Computed values

high quartz (silica), +1% [0001] uniaxial strain / DFT-PBEsol / mean electron effective mass 0.52 m_e; vs lab value: SiO2 (amorphous): electron mass 0.5 m_e (film, tunnelling effective mass, thermally grown thin oxide, Fowler-Nordheim tunnelling)
YRu2P2 (space group I4/mmm), +2% [001] uniaxial strain / DFT-PBEsol / volume 15.4 Å³/atom
RhPtCu2Al8 (space group C222) / DFT-PBE / density of states within about 0.4 eV of the Fermi level 0.400 states/eV per atom
grattarolaite (Fe3PO7) / DFT-PBE / net magnetic moment 1.36 μB/atom
CaCuS2 (space group P4/mmm) / WC / formation energy -1.15 eV/atom
ZnSiN2 (zinc silicon nitride) (space group P-6m2) / r2SCAN+D3(BJ) / lattice constant a 3.122 Å / lattice constant c 5.406 Å / density 4.422 g/cm³ / mean distance to the nearest neighbour 1.802 Å
Li2TaNbO6 (space group R3) / DFT-r2SCAN / theoretical smallest direct gap 4.078 eV
Ti2Co3Al3 (space group P-4m2), -1.5% equibiaxial strain in (001) / EAM (force field) / volume 14.6 Å³/atom
HfZr3O8 (space group Amm2), -3% equibiaxial strain in (001) / HSE06@PBE / theoretical smallest direct gap 6.490 eV
beta-Y2Si2O7 (space group C2/m), +1.5% uniaxial strain along [010], other dimensions held / PBE0@PBE / theoretical band gap 7.27 eV
SnGe3Se4 (space group Pm), +0.75% [010] uniaxial strain / rev-vdW-DF2 / volume 24.6 Å³/atom
Ti3NbSi2Ge2 (space group Pmmm) / DFT-PBEsol / volume 15.2 Å³/atom
HfSnSSe3 (space group P3m1) / SevenNet-l3i5+D3(BJ) (machine-learned potential) / shear modulus (Hill average) 18.88 GPa / Young's modulus (Hill average) 48.35 GPa / elastic constant C11 104.5 GPa / elastic constant C12 37.79 GPa / elastic constant C13 16.25 GPa / elastic constant C33 35.64 GPa
Au3Ag3Sn2 (space group P4mm), at 10 GPa / DFT-PBE / lattice constant a 3.521 Å / lattice constant c 11.68 Å / density 13.21 g/cm³ / mean distance to the nearest neighbour 2.848 Å / mean distance from the Au site to its first shell of neighbours 3.026 Å
Pb2ZrTiO6 (PZT 50/50) (space group Amm2), -1% [100] uniaxial strain / DFT-PBE / theoretical band gap 2.22 eV
RuFe (space group R-3m) / DFT-r2SCAN (remark: not the ground state; doubtful: it includes the strain energy of another functional's geometry) / energy relative to the Cmmm structure 43.92 meV/atom
VFeS2F2 (space group Pmm2) / LDA+U / density of states within about 0.2 eV of the Fermi level 0.211 states/eV per atom / spin polarisation near the Fermi level -6.79 % / largest spin moment on one atom 3.786 μB
β-zinc pyrovanadate / DFT-PBEsol (remark: doubtful) / hole mass (harmonic mean over directions) 2.395 m_e
NiAs-type chromium antimonide (space group P6_3/mmc), +2% [11-20] uniaxial strain / PBE+rVV10L / density of states within about 0.2 eV of the Fermi level 0.563 states/eV per atom / mean Fermi velocity 4.614 10⁵ m/s / spin polarisation near the Fermi level 32.27 % / largest spin moment on one atom 2.870 μB; vs lab value: unstrained CrSb (P63/mmc): ordered moment 2.7 μB (for Cr, 298 K, neutron diffraction)
rocksalt barium telluride (space group Fm-3m) / PBE+D3(BJ) / formation energy -1.80 eV/atom; vs lab value: formation enthalpy -269.6 kJ/mol, or -1.397 eV/atom
HfS2, sheet / DFT-r2SCAN / ionization energy 6.73 eV
PdPt2 (space group Immm) / DFT-PBE / density of states within about 0.2 eV of the Fermi level 1.830 states/eV per atom / mean Fermi velocity 3.257 10⁵ m/s
rocksalt thulium arsenide (space group Fm-3m) / DFT-PBE / net magnetic moment 0.80 μB/atom
C15 LaIr2 / DFT (LDA) / theoretical band gap 0.00 eV; vs lab value: band gap 0 eV (a metal, no gap)
LiBeP (space group P4/nmm), +1.5% equibiaxial strain in (001) / DFT-PBE / static dielectric constant 16.3
WMoS4 (space group P-3m1), lattice parameters set to WMoSe4 values / HSE06@PBE / theoretical band gap 0.85 eV; vs lab value: unstrained WMoS4 (alloy, P63/mmc): band gap 1.4 eV (photoluminescence at ambient conditions)
BaSr3F8 (space group R-3m) / DFT-PBEsol / mean electron effective mass 0.50 m_e
Li2SrSiO4 (space group P3121) / DFT-PBEsol / volume 11.3 Å³/atom
PbSnO3 (lead metastannate) (space group R3m) / DFT-PBE / density 8.614 g/cm³ / mean distance to the nearest neighbour 2.137 Å / lattice constant a 5.865 Å / lattice constant c 7.258 Å / mean distance from the Sn site to its 6 nearest neighbours 2.092 Å; vs lab value: PbSnO3 (phase not stated): density 8.1 g/cm³
In3AlN4 (space group Pm), +1.5% equibiaxial strain in (100) / r2SCAN+D4 / mean electron effective mass 0.10 m_e
FeS (iron(II) sulfide) (space group I-4m2) / DFT-PBE / density of states within about 0.4 eV of the Fermi level 1.120 states/eV per atom / highest zone-centre vibration of the computed cell 362.6 cm⁻¹ / largest spin moment on one atom 2.279 μB; vs lab value: FeS (hexagonal): ordered moment 4 μB (for Fe, neutron diffraction)
GaAl3N4 (space group Cm), 42% unlike-species pairs, Cm ordering / DFT-PBEsol / density 4.014 g/cm³ / mean distance to the nearest neighbour 1.898 Å